Computed values

When CaRhO (P42/mmc, #131) (in the CaRhN lattice) is calculated with DFT (LDA), the density of states within about 0.2 eV of the Fermi energy is 0.592 states/eV per atom. We ran DFT-HSE06 on Pt5InGe (P4/mmm, #123) and found that its density of states within about 0.2 eV of the Fermi energy is 0.333 states/eV per atom, its Hill-averaged shear modulus GH is 73.43 GPa, its Young's modulus (Voigt–Reuss–Hill average) is 197.5 GPa, its elastic tensor component C11 is 282.7 GPa, its elastic tensor component C12 is 193.3 GPa and its elastic tensor component C13 is 165.7 GPa. We ran DFT-r2SCAN on V3Co2 (P4/mmm, #123) and found that its density of states within about 0.2 eV of the Fermi energy is 0.718 states/eV per atom, its spin polarisation near the Fermi level is 48.93 % and its maximum local spin moment is 1.467 μ_B. We ran DFT-PBEsol on Sc2RuPt (Fm-3m, #225) and found that its density of states within about 0.2 eV of the Fermi energy is 0.288 states/eV per atom and its mean Fermi velocity ⟨vF⟩ is 5.386 10⁵ m/s. When Pt3Al (Pm-3m, #221) (biaxial ε∥ = -1%, (111) plane) is calculated with HSEsol, the density of states within about 0.2 eV of the Fermi energy is 0.500 states/eV per atom and the mean Fermi velocity ⟨vF⟩ is 5.270 10⁵ m/s. When L21 NbCo2Al is calculated with DFT (LDA), the density of states within about 0.2 eV of the Fermi energy is 0.697 states/eV per atom, the mean Fermi velocity ⟨vF⟩ is 2.317 10⁵ m/s, the spin polarisation near the Fermi level is 3.22 % and the maximum local spin moment is 0.832 μ_B. When NbCo2Al (Fm-3m) is measured, the ordered moment is 0.67 μB (for Co). We ran DFT-PBEsol on Ta4Au (Fmmm, #69) (biaxial ε∥ = +0.8%, (001) plane) and found that its density of states within about 0.2 eV of the Fermi energy is 0.949 states/eV per atom, its strain-induced change in total energy is 1.093 meV/atom and its mean biaxial stress (tension positive) is 1.569 GPa. When Y4IrO3 (Cmmm, #65) is calculated with optB88-vdW, the density of states within about 0.2 eV of the Fermi energy is 0.586 states/eV per atom. We ran DFT-r2SCAN on In5N4P (I-4m2, #119) and found that its density of states within about 0.2 eV of the Fermi energy is 0.091 states/eV per atom. We ran DFT (LDA) on MgZr3Pt2 (P4/mmm, #123) and found that its density of states within about 0.2 eV of the Fermi energy is 0.997 states/eV per atom. We ran revTPSS on BaRuPF (P4/nmm, #129) (-1% axial strain in the [100] direction) and found that its density of states within about 0.2 eV of the Fermi energy is 0.263 states/eV per atom. We ran DFT-PBEsol on MgPt2Ga (Fm-3m) and found that its density of states within about 0.2 eV of the Fermi energy is 0.440 states/eV per atom and its mean Fermi velocity ⟨vF⟩ is 7.788 10⁵ m/s. We ran r²SCAN+SOC on NbPtSTe3 (P3m1, #156) and found that its density of states within about 0.2 eV of the Fermi energy is 0.685 states/eV per atom. When RbZnBi (P4/nmm, #129) (in the KZnBi lattice) is calculated with DFT-PBEsol, the density of states within about 0.2 eV of the Fermi energy is 0.115 states/eV per atom. When tantalum diselenide (R-3m, #166) (+2.4% axial strain in the [1-100] direction) is calculated with DFT (LDA), the density of states within about 0.2 eV of the Fermi energy is 0.595 states/eV per atom and the mean Fermi velocity ⟨vF⟩ is 4.596 10⁵ m/s. We ran DFT-r2SCAN on ZrNi2Ge (P63/mmc, #194) (+2.4% (0001) biaxial strain, out-of-plane dimension fixed) and found that its density of states within about 0.2 eV of the Fermi energy is 0.675 states/eV per atom, its strain-induced change in total energy is 20.90 meV/atom and its mean biaxial stress (tension positive) is 9.360 GPa. We ran DFT-r2SCAN on Nb2VNi (Ama2) (-1.6% uniaxial strain along [010]) and found that its density of states within about 0.2 eV of the Fermi energy is 1.273 states/eV per atom, its strain-induced change in total energy is 2.435 meV/atom and its applied uniaxial stress (σ > 0 for tension) is -3.309 GPa. We ran DFT-PBEsol on Ta3Rh (Cmcm, #63) and found that its density of states within about 0.2 eV of the Fermi energy is 0.798 states/eV per atom. When HfTaSeTe3 (Pm, #6) (biaxial ε∥ = +2%, (001) plane) is calculated with rVV10, the density of states within about 0.2 eV of the Fermi energy is 0.521 states/eV per atom, the strain-induced change in total energy is 6.697 meV/atom and the mean biaxial stress (tension positive) is 1.776 GPa. We ran DFT-PBEsol on CsLaGe2O6 (P4/mmm) and found that its density of states within about 0.2 eV of the Fermi energy is 0.117 states/eV per atom. We ran TM on RuPd3 (Pm-3m, #221) (in the FePd3 lattice) and found that its density of states within about 0.2 eV of the Fermi energy is 1.485 states/eV per atom. We ran vdW-DF-cx on V5AgC2 (Immm, #71) and found that its density of states within about 0.2 eV of the Fermi energy is 0.664 states/eV per atom. We ran rMGGAC on PbCu2O3 (Cmmm, #65) and found that its density of states within about 0.2 eV of the Fermi energy is 0.333 states/eV per atom. When L12 TiPd3 is calculated with mBEEF (remark: doubtful: the average over energy may be far from the value at the Fermi level itself, and can even change the other way), the density of states within about 0.2 eV of the Fermi energy is 0.394 states/eV per atom and the mean Fermi velocity ⟨vF⟩ is 2.549 10⁵ m/s.